{"formula": "rhombohedral Ge3Te4", "sg": "R-3m, #166", "xc": "rev-vdW-DF2", "near-Fermi-level density of states (DOS, window half-width ≈ 0.2 eV) [states/eV per atom]": 0.546}
{"formula": "GeC", "sg": "P-4m2", "case": "on the lattice of SiC", "xc": "r2SCAN meta-GGA", "near-Fermi-level density of states (DOS, window half-width ≈ 0.2 eV) [states/eV per atom]": 0.287}
{"formula": "FeCo2Ga", "sg": "Fm-3m", "case": "+0.8% biaxial strain in the (001) plane", "xc": "mBEEF", "near-Fermi-level density of states (DOS, window half-width ≈ 0.2 eV) [states/eV per atom]": 0.361, "mean Fermi velocity ⟨vF⟩ [10⁵ m/s]": 4.998, "spin polarization near the Fermi level [%]": 9.69, "largest on-site spin moment [μ_B]": 2.871, "strain energy [meV/atom]": 1.483, "mean in-plane stress (negative in compression) [GPa]": 2.432}
{"formula": "tetragonal CoPd2", "sg": "I4/mmm, #139", "xc": "r2SCAN+SOC", "near-Fermi-level density of states (DOS, window half-width ≈ 0.2 eV) [states/eV per atom]": 0.731, "largest on-site spin moment [μ_B]": 2.216, "magnitude of the largest atomic orbital magnetic moment [μ_B]": 0.106}
{"formula": "tetragonal CoRu8", "sg": "I4/mmm, #139", "case": "at the lattice parameters of CoNi8", "xc": "HISS", "near-Fermi-level density of states (DOS, window half-width ≈ 0.2 eV) [states/eV per atom]": 0.609}
{"formula": "NpOs2", "sg": "Fd-3m", "xc": "HSE06 hybrid DFT", "near-Fermi-level density of states (DOS, window half-width ≈ 0.2 eV) [states/eV per atom]": 0.780, "largest on-site spin moment [μ_B]": 3.480, "experiment": "ordered moment 0.4 μB (polycrystal, for Np, Mössbauer hyperfine field)"}
{"formula": "BF2", "sg": "P42/mnm", "xc": "TM", "near-Fermi-level density of states (DOS, window half-width ≈ 0.2 eV) [states/eV per atom]": 0.575}
{"formula": "orthorhombic Hf2VC2N", "sg": "Imm2, #44", "xc": "DFT (PBEsol)", "near-Fermi-level density of states (DOS, window half-width ≈ 0.2 eV) [states/eV per atom]": 0.387}
{"formula": "tetragonal Ti2Co2Ag", "sg": "P4/mbm, #127", "xc": "r2SCAN meta-GGA", "near-Fermi-level density of states (DOS, window half-width ≈ 0.2 eV) [states/eV per atom]": 0.605, "Voigt–Reuss–Hill shear modulus [GPa]": 73.10, "isotropic Young's modulus in the Voigt–Reuss–Hill (VRH) scheme [GPa]": 191.3, "stiffness matrix element C11 [GPa]": 257.0, "stiffness matrix element C12 [GPa]": 142.0, "stiffness matrix element C13 [GPa]": 97.39}
{"formula": "tetragonal BaMg2AgSi", "sg": "I4mm, #107", "case": "ε_biax = +2% in the (001) plane", "xc": "r2SCAN meta-GGA", "remark": "doubtful: the average over energy may be far from the value at the Fermi level itself, and can even change the other way", "near-Fermi-level density of states (DOS, window half-width ≈ 0.2 eV) [states/eV per atom]": 0.423}
{"formula": "LaP", "sg": "Fm-3m", "case": "on the lattice of AmP", "xc": "r2SCAN meta-GGA", "near-Fermi-level density of states (DOS, window half-width ≈ 0.2 eV) [states/eV per atom]": 0.099}
{"formula": "rhombohedral Y3C", "sg": "R-3m, #166", "case": "at a pressure of 1.5 GPa", "xc": "LAK", "near-Fermi-level density of states (DOS, window half-width ≈ 0.2 eV) [states/eV per atom]": 1.048, "mean Fermi velocity ⟨vF⟩ [10⁵ m/s]": 1.856}
{"formula": "rhombohedral MgZnPt3Si", "sg": "R3m, #160", "xc": "optB86b-vdW", "remark": "doubtful", "near-Fermi-level density of states (DOS, window half-width ≈ 0.2 eV) [states/eV per atom]": 0.187}
{"formula": "hexagonal NiAuAg3In", "sg": "P-6m2, #187", "case": "at the lattice parameters of NiAuCu3In", "xc": "TM", "near-Fermi-level density of states (DOS, window half-width ≈ 0.2 eV) [states/eV per atom]": 0.310}
{"formula": "monoclinic Hf2ReS3Se3", "sg": "Cm, #8", "case": "ε_biax = -0.5% in the (001) plane", "xc": "rVV10", "near-Fermi-level density of states (DOS, window half-width ≈ 0.2 eV) [states/eV per atom]": 0.251, "strain energy [meV/atom]": 0.371, "mean in-plane stress (negative in compression) [GPa]": -0.507}
{"formula": "rhombohedral Cu2In2SnSb", "sg": "R3m, #160", "case": "at the lattice parameters of Au2In2SnSb", "xc": "DFT (PBEsol)", "remark": "doubtful", "near-Fermi-level density of states (DOS, window half-width ≈ 0.2 eV) [states/eV per atom]": 0.389}